When the Ag_Mo defect in scheelite-type MoSrO4 (on 1 of 4 sublattice sites) is calculated with DFT (PBEsol), the net μ_spin per cell is 3 μB and the maximum local spin moment is 0.482 μB.
When Si5C (space group P-6m2) is calculated with DFT (LDA), the average DOS within approximately ±0.4 eV of the Fermi level is 0.148 states/eV per atom.
When the neutral Vac_Rh defect (site 2 of 3) in In6NiRh5 (space group P2/m, monoclinic) (vs. pure elements, 24 atoms/cell) is calculated with WC (remark: doubtful: it includes the strain energy of another functional's geometry), the defect formation energy is 0.80 eV.
We ran PBEsol+SOC on Au3Ni4 (space group I4/mmm, tetragonal) and found that its computed energy band gap is 0.00 eV.
When Al4AuPd (space group P4/mmm, tetragonal) is calculated with DFT (PBEsol), the softest optical mode frequency at q = 0 (negative if unstable) is 106.3 cm-1.
We ran vdW-DF3-opt2 on a Ga2AgSc2(1 0 0) slab (space group P4/mbm, tetragonal) (10.1 Å thick) (remark: doubtful: it includes the strain energy of another functional's geometry) and found that its surface energy σ is 1.65 J m⁻².
We ran hybrid DFT (HSE06) on the neutral Ga_i defect in GaCrMg14 (space group P-6m2, hexagonal) (32-atom simulation cell) (remark: doubtful) and found that its net μ_spin per cell is 8.942 μB.
We ran r2SCAN+D3(BJ) on the Sn_Bi defect (site 2 of 2) in Bi2SbSe3 (space group P-3m1, trigonal) (on 1 of 12 sublattice sites) and found that its lattice constant a is 4.161 angstrom, its average distance from the impurity site to the 6 nearest atoms is 2.966 angstrom and its atomic volume change ΔΩ/Ω0 is -0.970 %.
When a neutral Pt vacancy in IrPt (space group P4/nmm) (32-atom cell) is calculated with DFT (r2SCAN), the average DOS within approximately ±0.4 eV of the Fermi level is 1.087 states/eV per atom.
When CuAu3 (space group R-3m, rhombohedral) is calculated with SevenNet-0 (machine-learned potential), the cell volume per atom is 16.8 Å³/atom. Experimentally, CuAu3 (Pm-3m) has a volume of 17.07 Å³/atom (diffraction).
When GaPd6CaSr (space group Cm, monoclinic) is calculated with PET-OMAD-S (machine-learned potential), the bulk modulus is 106 GPa.
When the Bi_Pt defect in Pt (on 1 of 27 sublattice sites) is calculated with DFT (PBEsol), the average DOS within approximately ±0.4 eV of the Fermi level is 1.372 states/eV per atom.
We ran hybrid DFT (HSE06) on Mn substituting for Sc (14-fold site) in Sc5Ge3 (space group Fmmm) (1 in 20) (remark: doubtful: the cells may be in different spin or electronic states, so their differences needn't come from the stated change) and found that its ΔE_sub is 0.67 eV.
We ran DFT (r2SCAN) on SmCa4B3O10 (space group Cm, monoclinic) (remark: doubtful: the cells may be in different spin or electronic states, so their differences needn't come from the stated change) and found that its maximum local spin moment is 4.824 μB.
When a (010) thin film of Hg4BeTe5 (approximately 9 Å thick, indexed in the ordered unit cell, with S on the outermost Te sites) is calculated with DFT (PBEsol), the conduction band minimum below the vacuum level is 4.82 eV.
We ran MS-PBEl on Al2FeRu (space group Fm-3m, cubic) and found that its average DOS within approximately ±0.2 eV of the Fermi level is 0.995 states/eV per atom, its mean magnitude of the group velocity on the Fermi surface is 3.489 10⁵ m/s, its spin polarisation in the vicinity of the Fermi level is -73.93 % and its maximum local spin moment is 1.130 μB.
When the neutral Si_Sb defect in Sc5Si2Sb (space group Fmmm, orthorhombic) (vs. pure elements, 32 atoms/cell) is calculated with hybrid DFT (HSE06) (remark: doubtful: it includes the strain energy of another functional's geometry), the defect formation energy is 0.69 eV.
We ran MACE-MPA-0 (machine-learned potential) on Cu7Ni3 (space group C2/m, monoclinic) and found that its VRH shear modulus G is 56.08 GPa, its modulus of elasticity (Hill average) is 148.7 GPa, its Hill-averaged Poisson ratio is 0.326, its longitudinal sound velocity vl (polycrystalline) is 4.954 km/s, its vt (polycrystal) is 2.517 km/s and its θD from the mean sound velocity is 370.5 K.
We ran DFT (r2SCAN) on the (100) surface of Ta2Pd4Au3 (space group C2/m) (8.4 Å film) and found that its average DOS within approximately ±0.2 eV of the Fermi level is 0.471 states/eV per atom.
When a Ni4PdFe(1 1 0) slab (space group C2/m, monoclinic) (6.4 Å thick) is calculated with DFT (PBEsol), the work function is 4.88 eV.
We ran hybrid DFT (HSE06) on a (110) film of CaLaS2 (about 12 Å thick ({100} on the underlying cubic axes)) and found that its computed energy band gap is 0.00 eV.
When Nb2TeS2 (space group Cm, monoclinic) is calculated with MACE-MPA-0 (machine-learned potential) (remark: doubtful: it relaxed to a cell whose proportions differ from the given one's by over 8%), the vt (polycrystal) is 1.724 km/s and the θD from the mean sound velocity is 199.5 K.
When B19 AuTi (space group Pmma, orthorhombic) is calculated with SCAN+rVV10, the average DOS within approximately ±0.2 eV of the Fermi level is 0.753 states/eV per atom, the mean magnitude of the group velocity on the Fermi surface is 3.505 10⁵ m/s, the spin polarisation in the vicinity of the Fermi level is 19.69 % and the maximum local spin moment is 0.824 μB. In the lab, it shows an ordered moment of 0.15 μB (orthorhombic Pmma, for Ti, neutron diffraction).
We ran DFT (PBEsol) on AgSbS2 (space group P-1, triclinic) and found that its lattice constant a is 4.336 angstrom, its unit cell dimension b is 6.717 angstrom and its c-axis length is 13.06 angstrom.
When V substituting for W in Ba2ZnWO6 (space group Fm-3m) (1 in 4) is calculated with DFT (r2SCAN), the lattice constant a is 8.103 angstrom, the average distance from the impurity site to the 6 nearest atoms is 1.899 angstrom and the atomic volume change ΔΩ/Ω0 is -1.233 %.
We ran DFT (PBEsol) on the (001) surface of LaCuIn2 (space group Cmcm) (10.9 Å film) and found that its average DOS within approximately ±0.2 eV of the Fermi level is 0.699 states/eV per atom.
When an Al3GaInSb5(0 1 0) slab (space group Imm2, orthorhombic) (6.6 Å thick) is calculated with DFT (LDA) (remark: doubtful: it includes the strain energy of another functional's geometry), the surface energy σ is 0.68 J m⁻².
When a Cu2SiSSe2(1 0 0) slab (space group Cmc2_1, orthorhombic) (17.0 Å thick) is calculated with DFT (LDA), the ionization energy is 5.08 eV.
When Co2PtNi2 (space group C2/m) is calculated with DFT (PBEsol), the longitudinal sound velocity vl (polycrystalline) is 5.536 km/s, the vt (polycrystal) is 2.921 km/s and the θD from the mean sound velocity is 431.4 K.
When CuNiCo (space group P4mm, tetragonal) is calculated with DFT (LDA), the magnetic moment per atom is 0.73 μB/atom.
We ran AM05 on the In_Sn defect in SnSrGe (space group P3m1, trigonal) (on 1 of 9 sublattice sites) and found that its computed gap between the highest occupied and lowest unoccupied levels is 0.000 eV.
When the Ge_In defect (site 1 of 2) in Al2GaIn3Sb6 (space group P2, monoclinic) (on 1 of 6 sublattice sites) is calculated with DFT (r2SCAN), the lattice constant a is 6.345 angstrom, the unit cell dimension b is 6.384 angstrom, the c-axis length is 9.970 angstrom, the average distance from the impurity site to the 4 nearest atoms is 2.744 angstrom and the atomic volume change ΔΩ/Ω0 is -0.556 %.